K2RuONCl5 (Pnma): theory against experiment

Volume. In the lab it is 23.17 Å³/atom (100 K, diffraction). Calculations give 22.88 Å³/atom with r2SCAN+rVV10 and 23.98 Å³/atom with r2SCAN meta-GGA.